DFT results

| Formula | Symmetry | Case | lab value | Method | Remark | Result |
|---|---|---|---|---|---|---|
| Pb3SSeTe | I4mm | (110) surface, 9.3 Å film | - | HSE06@PBE | - | ionization energy 4.59 eV |
| indium antimonide-I(110) surface | - | 14.1 Å thin film | electron affinity 4.59 eV (single crystal, (110) face, photoelectric threshold minus gap) | DFT-PBE | - | electron affinity 4.11 eV |
| I2 Mg1 O6 | P3 | free-standing 2D crystal, number of layers: 1 | - | PBE+D3(BJ) | doubtful | calculated smallest direct gap 3.050 eV |
| lithium thiogallate(11-20) surface | P3m1 | 3.8 Å thin film | LiGaS2 (Pna21): optical gap 4.02 eV (at 80 K, from a Tauc plot of absorption, on a single crystal) | PBE0@PBE | - | calculated band gap 5.06 eV |
| Ge1 O6 Si2 | C2 | neutral missing Si atom (v$_\text{Si}$), 36-atom cell, chemical potentials of the pure elements | - | SevenNet-l3i5 (machine-learned potential) | - | formation energy 15.22 eV |
| SiSn | P3m1 | Bi substituting for Sn (site 1 of 3), 1 in 12 | - | SevenNet-0 (machine-learned potential) | - | substitution energy 0.74 eV |
| WPt3 | I4/mmm | (100) surface, 5.9 Å film | - | DFT-r2SCAN | - | surface energy 2.62 J/m² |
| palladium nickel germanide PdNiGe$_2$ | Pmn2$_1$ | (100) surface plane, 3.5 Å thin film | - | DFT-PBE | - | density of states within about 0.2 eV of the Fermi level 0.577 states/eV per atom |
| Mn-Ga-Sn compound MnGaSn | P4/nmm | (100) surface plane, 10.1 Å thin film | - | DFT (LDA) | - | surface energy 1.31 J/m² |
| Mg-Ti-Ni-Bi compound MgTiNi$_2$Bi$_2$ | R3m | - | - | MACE-MPA-0 (machine-learned potential) | - | bulk modulus 76 GPa |
| YTh3 | Pm-3m | Hf substituting for Th, 1 in 24 | - | r2SCAN+D3(BJ) | - | density of states within about 0.4 eV of the Fermi level 1.452 states/eV per atom |
| HfZr3TiN5 | R3m | Pb substituting for Hf, 1 in 4 | - | r2SCAN+SOC | - | density of states within about 0.4 eV of the Fermi level 0.315 states/eV per atom |
| sodium titanium tungsten oxide NaTiWO$_4$ | - | neutral missing Na atom (v$_\text{Na}$) in a sheet, 28-atom cell, chemical potentials of the pure elements | - | DFT-PBEsol | - | formation energy 0.07 eV |
| hexagonal zinc telluride(10-10) surface | P6$_3$mc | 15.1 Å thin film | ZnTe (P63mc): band gap 2.3 eV (nanostructure, micro-photoluminescence of single nanowires at room temperature) | PBE0@PBE | - | calculated smallest direct gap 2.981 eV |
| Ge1 S5 Se3 Sn3 | P1 | - | - | DFT-PBEsol | - | energy of mixing from Sn4S5Se3 and Ge4S5Se3 in the Cm structure 8.566 meV/atom |
| Mg3 S1 Se2(10-10) surface | P-3m1 | 13.1 Å thin film | - | DFT-r2SCAN | - | ionization energy 4.62 eV |
| tungsten iron gallium germanide WFeGa$_2$Ge$_2$ | P-4m2 | - | - | DFT-r2SCAN | - | magnetic moment 0.46 μB per atom |
| GeSi5 | I-4m2 | (100) surface, 3.9 Å film, hydrogen-capped | - | WC | doubtful: it includes the strain energy of another functional's geometry | surface energy relative to the bulk and H2 molecules 0.185 J/m² |
| Mg2TiGeO6 | R3 | - | - | DFT-PBE | doubtful: it includes the strain energy of another functional's geometry | energy of mixing from MgGeO3 and MgTiO3 in the R32 structure 3.581 meV/atom |
| α-cadmium sulfate(100) surface | - | 13.0 Å thin film | - | DFT-PBE | - | ionization energy 7.46 eV |
| Hg1 Mn1 S1 Se1 | P3m1 | - | - | DFT-PBEsol | - | lattice constant a 4.145 Å; lattice constant c 6.701 Å; density 6.105 g/cm³; mean distance to the nearest neighbour 2.445 Å; shortest distance between two atoms 2.347 Å |
| gallium aluminum arsenide Ga$_5$AlAs$_6$ | Cm | (010) surface plane, 12.2 Å thin film | - | DFT-PBE | doubtful: the reference from which the result counts may be unsound | surface energy 0.56 J/m² |
| Zn2SSe | P3m1 | (11-20) surface, 4.0 Å film | - | DFT-PBE | - | electron affinity 3.26 eV |
| Ti-Ta-Al compound TiTaAl$_4$ | Amm2 | - | - | DFT-r2SCAN | - | density of states within about 0.4 eV of the Fermi level 0.396 states/eV per atom |